DFT results

With MACE-MPA-0 (machine-learned potential), we obtain for tetragonal Nb2TaBa4LiO12 (I4/mmm) an elastic constant C44 of 76.74 GPa, a Poisson's ratio (Hill average) of 0.245, a longitudinal speed of sound in a polycrystal of 5.726 km/s, a transverse speed of sound in a polycrystal of 3.328 km/s and an elastic Debye temperature of 450.9 K.

With HSE, we obtain for stannite ZnCu2SiS4 ((110) in-plane biaxial strain of -0.8%) a volume of 18.2 Å³/atom. In experiments on unstrained ZnCu2SiS4 (Pmn21), the volume is 18.26 Å³/atom (296 K, diffraction).

Calculations on tetragonal AlIr3 (I4/mcm) ((001) in-plane biaxial strain of -1%) with r²SCAN yield a lattice constant a of 5.193 Å, a lattice constant c of 8.265 Å, a density of 17.99 g/cm³, a mean distance to the nearest neighbour of 2.532 Å, a shortest distance from Ir to its first shell of neighbours of 2.511 Å and a longest distance from Ir to its first shell of neighbours of 3.052 Å.

Calculations on triclinic C18H4F4N4S4 (P-1) with CHGNet 0.3.0+D3(BJ) (machine-learned potential) (remark: doubtful: it relaxed to a cell whose proportions differ from the given one's by over 8%) yield a volume of 11.8 Å³/atom. Experimentally, it has a volume of 12.15 Å³/atom (93 K, diffraction).